At the rVV10 level, TiHf2Te6 (P-3m1) ((0001) biaxial strain, ε = -1%) shows a V/N of 29.8 Å^3/atom.

According to PET-OMAD-S (machine-learned potential), 4H-Ag (P6_3/mmc) ((0001) biaxial strain, ε = -2%) has a V/N of 16.2 Å^3/atom. In experiments on unstrained Ag (P63/mmc), the volume is 18.04 Å³/atom (diffraction).

According to r²SCAN+D3(BJ)-ATM, Bi2LuNaO6 (R3) has a V/N of 14.5 Å^3/atom.

According to r²SCAN, ScGaAl (P4/nmm) has a V/N of 18.2 Å^3/atom.